crystal  space group  system  functional  remark  result  measured
(11-20) ordered In0.5Ga0.5Sb surface  No. 156  film 6.7 angstroms in thickness  HSE03  -  electron affinity 4.31 eV  -
Hf3TiC2N2  No. 99  sulfur-for-nitrogen substitution (S(N)) (next to 2 Hf and 4 Ti), site fraction 1/8  PBE  -  density of states within about 0.4 eV of the Fermi level 0.216 states/eV per atom  -
BaCaSn2O6  Fm-3m  -  SevenNet-0 (machine-learned potential)  -  elastic Debye temperature 503.1 K  -
AgCrP2Se6  No. 5  -  rev-vdW-DF2  -  hole mass (harmonic mean over directions) 0.648 m_e; largest spin moment on one atom 2.848 μB  -
ordered Mo0.5W0.5Co2  No. 216  manganese-for-cobalt substitution (Mn(Co)), 25% Mn substitution  PBEsol  -  lattice constant a 6.566 Å; mean distance from the doped site to its 6 nearest neighbours 2.310 Å; change in volume per atom 1.679 %  -
alpha-quartz BeF2  P3121  -  PBE0@PBE  -  calculated band gap 11.65 eV  -
BiInSb2Te6  No. 8  -  LDA  doubtful  density of states within about 0.2 eV of the Fermi level 0.081 states/eV per atom  -
(100) beta-BaZn2P2 surface  -  film 4.0 angstroms in thickness  r2SCAN+SOC  -  ionization energy 3.58 eV  BaZn2P2 (I4/mmm): ionisation energy = 4.9 eV (powder, photoelectron yield spectroscopy)
ordered Cd0.75Zn0.25Se  No. 215  arsenic-for-selenium substitution (As(Se)), site fraction 1/16  PBEsol  -  lattice constant a 5.968 Å; mean distance from the doped site to its 4 nearest neighbours 2.526 Å; change in volume per atom -0.263 %  -
WGeSi  No. 107  neutral missing germanium atom (v(Ge)), -1% biaxial (001) strain, 27-atom supercell, elemental reference states  PET-MAD-S 1.6 (machine-learned potential)  -  formation energy 1.39 eV  -
tin silicide SnSi5  No. 156  -  r²SCAN  -  lattice constant a 3.976 Å; lattice constant c 9.780 Å  -
ScSbSeTe2  Cm  sheet, 1 layer  optB88-vdW  doubtful  ionization energy 4.98 eV  -
ZrTe2  P-3m1  sheet, 4 layers  PBE+D3(BJ)  -  mean distance to the nearest neighbour 2.883 Å; height between the outermost atoms 23.32 Å; mean spacing of the layers 6.550 Å  -
hafnium molybdenum tungsten oxide Hf2MoWO10  No. 6  -  MACE-MPA-0 (machine-learned potential)  -  shear modulus (Hill average) 12.61 GPa; Young's modulus (Hill average) 32.66 GPa; highest zone-centre vibration of the computed cell 952.9 cm⁻¹; Poisson's ratio (Hill average) 0.295; longitudinal speed of sound in a polycrystal 2.879 km/s; transverse speed of sound in a polycrystal 1.554 km/s  -
Al2CTe  No. 160  -  MACE-MPA-0+D3(BJ) (machine-learned potential)  -  volume 18.2 Å³ per atom  -
Y4As2Se3  P-6m2  -  TPSS  -  volume 27.8 Å³ per atom  -
lithium tantalum niobium oxide Li2TaNbO6  No. 146  manganese-for-lithium substitution (Mn(Li)) (site 1 of 2), site fraction 1/8  SCAN  doubtful: it includes the strain energy of another functional's geometry  substitution energy 2.58 eV  -
zinc tin bromide ZnSnBr6  -  freestanding sheet  PBE  -  ionization energy 7.17 eV  -
FeNbO4 (ferric niobate)  No. 22  tin-for-iron substitution (Sn(Fe)), site fraction 1/8  PBE  -  lattice constant a 5.483 Å; lattice constant b 5.485 Å; lattice constant c 10.18 Å; mean distance from the doped site to its 6 nearest neighbours 2.102 Å; change in volume per atom 1.641 %  -
(100) Hf2CSi surface  No. 31  film 8.0 angstroms in thickness  r²SCAN  doubtful: it includes the strain energy of another functional's geometry  surface energy 1.99 J/m²  -
ordered Ba0.5Ca0.5Sb2  No. 6  bismuth-for-antimony substitution (Bi(Sb)) (site 4 of 4), site fraction 1/16  r²SCAN  doubtful: it includes the strain energy of another functional's geometry  substitution energy 0.12 eV  -
GaAlPSb  No. 160  -  PBE  -  calculated band gap 0.29 eV  -
TaVMoWO11  No. 160  -  PBE+D3(BJ)  -  volume 14.9 Å³ per atom  -
(100) ordered Cs0.5Rb0.5O surface  No. 44  film 6.3 angstroms in thickness  HSE06@PBE  -  calculated band gap 2.15 eV  -
sodium copper chloride NaCuCl2  No. 156  -  HSE06  -  calculated smallest direct gap 2.806 eV  -
tin hydride Sn3H  -  freestanding sheet  PBEsol  -  density of states within about 0.2 eV of the Fermi level 0.028 states/eV per atom  -
calcium iron phosphide CaFe2P2  No. 139  (101)-oriented surface, film 7.1 angstroms in thickness  r²SCAN  doubtful  density of states within about 0.2 eV of the Fermi level 0.991 states/eV per atom  -
(001) NaCl-type scandium monophosphide surface  -  film 10.5 angstroms in thickness  vdW-DF-cx  doubtful: it includes the strain energy of another functional's geometry  surface energy 1.06 J/m²  -
strontium calcium fluoride Sr2CaF6  No. 164  (11-20)-oriented surface, film 5.9 angstroms in thickness  PBEsol  -  ionization energy 6.26 eV  -
lithium copper vanadium sulfide Li2CuVS4  No. 111  -  PBEsol  -  lattice constant a 5.896 Å; lattice constant c 5.288 Å  -
gallium aluminum phosphide Ga2AlP3  No. 44  (100)-oriented surface, film 5.8 angstroms in thickness  PET-OMAD-S (machine-learned potential)  -  surface energy 0.97 J/m²  -
(110) zinc-blende cadmium(II) telluride surface  No. 216  film 9.1 angstroms in thickness  SevenNet-l3i5 (machine-learned potential)  -  surface energy 0.17 J/m²  -